rhombohedral Hf3MoN6WZr (R3, rhombohedral) was studied in r2SCAN meta-GGA, where its unit cell dimension a equals 5.216 Å, its unit-cell edge length c equals 17.34 Å, its mass density equals 12.08 g/cc, its average distance from each atom to its closest neighbor equals 2.230 Å, its minimum distance from W to its nearest neighbors equals 2.199 Å and its longest W–X distance (X = first-shell neighbor) equals 2.243 Å.

tetragonal AlCu2GaS4 (I-4, tetragonal) ((001) biaxial strain, ε_∥ = -3%, ε_⊥ = 0) was studied in DFT (PBE), where its conduction-band effective mass equals 0.20 m₀.

Within MACE-MPA-0 (machine-learned potential), LiSbTe2 (R-3m) is found to have an atomic volume of 28.7 A^3/atom.

Within DFT-LDA, InAl2AsP2 (Cm) (remark: doubtful) is found to have a conduction-band effective mass of 0.33 m₀.

Within GFN1-xTB (tight binding), tetragonal ordered Zr0.25Ti0.75O2 (P-4m2, tetragonal) is found to have an atomic volume of 11.0 A^3/atom.

Within PBE+D3(BJ), monoclinic BiS4V (P2/m, monoclinic) ((100) biaxial strain, ε_∥ = +3%, ε_⊥ = 0) is found to have an average distance from each atom to its closest neighbor of 2.439 Å, a minimum distance from S to its nearest neighbors of 2.342 Å and a longest S–X distance (X = first-shell neighbor) of 2.424 Å.

orthorhombic ReS2SnTe2 (Imm2, orthorhombic) (biaxial ε_∥ = +1%, (100) plane) was studied in r2SCAN meta-GGA, where its electronic DOS in a window of about ±0.4 eV centered on the Fermi energy equals 0.349 states/eV per atom, its elastic strain energy equals 0.672 meV per atom and its direction-averaged in-plane stress σ_ip (positive for tension) equals 0.504 GPa.

Within DFT (PBE), Sc3AlO6 (Cm) (on the lattice of Ga3AlO6) is found to have a conduction-band effective mass of 0.89 m₀.

Within vdW-DF-cx, WMo (Cmmm) (+2% biaxial strain in the (100) plane) (remark: doubtful: it includes the strain energy of another functional's geometry) is found to have an elastic strain energy of 20.45 meV per atom.

GeSi7 (P-43m) (-2.4% biaxial strain in the (001) plane) was studied in PET-MAD-S 1.6 (machine-learned potential) (remark: without LO-TO splitting), where its highest phonon wavenumber at q = 0 (without LO–TO splitting) equals 518 1/cm.

Within DFT (PBEsol), Nb2CoCuSn2 (P3m1) (+3% uniaxial strain along [1-100]) is found to have an average strain perpendicular to the loading direction of -1.450 %.

tetragonal AsHSr2 (P4/mmm, tetragonal) (biaxial ε_∥ = -1%, (001) plane) was studied in DFT (PBE), where its unit cell dimension a equals 5.045 Å, its unit-cell edge length c equals 4.124 Å, its mass density equals 3.974 g/cc, its average distance from each atom to its closest neighbor equals 2.706 Å, its minimum distance from As to its nearest neighbors equals 3.258 Å and its longest As–X distance (X = first-shell neighbor) equals 3.258 Å.

orthorhombic AgGaSTe (Aem2, orthorhombic) was studied in PET-OMat-S (machine-learned potential), where its ΔH_f equals -0.34 eV per atom.

NbTa5 (Cmmm) was studied in PET-OMAD-S (machine-learned potential), where its isotropic shear modulus μ (Hill approximation) equals 23.33 GPa and its aggregate Young's modulus Y (VRH) equals 66.94 GPa.

InAlSb2 (P3m1) was studied in r2SCAN meta-GGA, where its unit cell dimension a equals 4.487 Å, its unit-cell edge length c equals 7.402 Å, its mass density equals 4.958 g/cc, its average distance from each atom to its closest neighbor equals 2.719 Å, its minimum distance from In to its nearest neighbors equals 2.794 Å and its longest In–X distance (X = first-shell neighbor) equals 2.839 Å.

Within PET-MAD-S 1.6 (machine-learned potential), trigonal GaH6LiPd (P-31c, trigonal) is found to have an elastic constant C44 of 38.88 GPa, a ν (Hill average) of 0.286, a longitudinal sound speed in the polycrystalline material of 4.882 km s⁻¹, a polycrystalline transverse sound velocity of 2.674 km s⁻¹ and an elastic Debye temperature θ_D of 432.7 K.

Within DFT-LDA, trigonal ordered Ti0.5Zr0.5S2 (P-3m1, trigonal) (biaxial ε_∥ = +2.4%, (0001) plane) is found to have an atomic volume of 19.8 A^3/atom.

Within revPBE, ScZrTaV (Pmm2) (+1.5% biaxial strain in the (001) plane) is found to have a calculated E_gap of 0.00 eV.

tetragonal ordered MnSe0.5Te0.5 (P-4m2, tetragonal) was studied in PW91 (remark: not the ground state), where its electronic DOS in a window of about ±0.2 eV centered on the Fermi energy equals 0.513 states/eV per atom, its Fermi-surface average of v_F equals 2.244 10⁵ m/s, its spin polarisation of the electronic states near the Fermi level equals -36.91 % and its maximum site-projected spin moment equals 4.206 μ_B.

Within DFT (PBEsol), orthorhombic Al3La2O9Y (Cmmm, orthorhombic) (at a pressure of 3 GPa) is found to have a longest Y–X distance (X = first-shell neighbor) of 2.634 Å and a dilatation ΔV/V of -1.371 %.

Within PBE0@PBE, KLiO8I2 (R-3m) (at 5 GPa) is found to have a calculated E_gap of 4.66 eV.

A sheet of FeBr2 (ferrous bromide) was studied in WC, where its WF equals 5.06 eV.

Within DFT (PBEsol), trigonal AlGaIn4P6 (P3m1, trigonal) is found to have a calculated E_gap of 0.65 eV.

Within r2SCAN+rVV10, rutile niobium dioxide (at a pressure of 9 GPa) is found to have an electronic DOS in a window of about ±0.2 eV centered on the Fermi energy of 0.428 states/eV per atom.

Within HSE06@PBE, GaAlSb2 (P-4m2) (-3% biaxial strain in the (001) plane, other dimensions held) is found to have a calculated lowest direct bandgap of 1.267 eV.

Within PET-OMAD-S (machine-learned potential), trigonal ordered GaP0.5As0.5 (P3m1, trigonal) (cell parameters taken from In2PAs) is found to have an isotropic shear modulus μ (Hill approximation) of 30.14 GPa, an aggregate Young's modulus Y (VRH) of 63.22 GPa, an elastic constant C11 of 64.46 GPa, an elastic constant C12 of 4.68 GPa, an elastic constant C13 of 0.14 GPa and an elastic constant C33 of 71.41 GPa.

Within PBE+D3(BJ), rhombohedral ordered In0.5Ga0.5Se (R3m, rhombohedral) is found to have a unit cell dimension a of 3.897 Å, a unit-cell edge length c of 24.46 Å, a mass density of 5.303 g/cc and an average distance from each atom to its closest neighbor of 2.572 Å.

triclinic Ba2LaO6Ru (P-1, triclinic) (+1% uniaxial strain parallel to [100]) was studied in SevenNet-0 (machine-learned potential) (remark: doubtful), where its atomic volume equals 16.1 A^3/atom. In the lab, unstrained Ba2LaO6Ru (P-1) shows a volume of 15.59 Å³/atom (diffraction).

rock-salt calcium telluride (Fm-3m, cubic) was studied in DFT (PBEsol), where its atomic volume equals 31.1 A^3/atom. In experiments on it, the volume is 31.93 Å³/atom (diffraction).

monoclinic GePdPt3Si3 (Pm, monoclinic) ((100) biaxial strain, ε_∥ = +3%, ε_⊥ = 0) was studied in SevenNet-0 (machine-learned potential), where its elastic strain energy equals 24.82 meV per atom and its direction-averaged in-plane stress σ_ip (positive for tension) equals 7.738 GPa.

Ti4CN3 (R-3m) (-1.5% biaxial strain in the (0001) plane) was studied in PET-OMAD-S (machine-learned potential), where its elastic strain energy equals 6.874 meV per atom and its direction-averaged in-plane stress σ_ip (positive for tension) equals -7.841 GPa.

Within EAM (force field), PdPt5 (P-6m2) is found to have a bulk modulus B_0 of 262 GPa.